{"formula": "ThCuSnH", "sg": "P-3m1", "xc": "r²SCAN", "volume [Å³ per atom]": 18.1}
{"formula": "Ca3Ti2Si4O14", "sg": "C2/c", "xc": "r2SCAN+U", "volume [Å³ per atom]": 11.9}
{"formula": "ScZrCSe", "sg": "P63mc", "xc": "r²SCAN", "volume [Å³ per atom]": 16.4}
{"formula": "K3Cr(AsO4)2", "sg": "P-3m1", "xc": "r2SCAN+U", "volume [Å³ per atom]": 14.2}
{"formula": "Li3ScU2S6", "sg": "C2/m", "xc": "r²SCAN", "volume [Å³ per atom]": 20.4}
{"formula": "Ba2RhPd3Bi4", "sg": "P-4m2", "xc": "r2SCAN+rVV10", "volume [Å³ per atom]": 25.8}
{"formula": "La", "sg": "R-3m", "measured": "La (Fm-3m): volume 37.30 Å³/atom (diffraction)", "xc": "r²SCAN", "volume [Å³ per atom]": 37.5}
{"formula": "BaYGa", "sg": "P4/nmm", "xc": "r²SCAN", "volume [Å³ per atom]": 34.7}
{"formula": "HfZr2N", "sg": "R-3m", "xc": "r²SCAN", "volume [Å³ per atom]": 17.9}
{"formula": "Co2Ta4Se13", "sg": "C2/m", "xc": "r2SCAN+rVV10", "volume [Å³ per atom]": 21.9}
{"formula": "BiCd2O2(PO4)", "sg": "Cmc21", "xc": "r²SCAN", "volume [Å³ per atom]": 13.6}
{"formula": "TlBaFe2Br8", "sg": "P1", "xc": "r2SCAN+U+rVV10", "volume [Å³ per atom]": 34.7}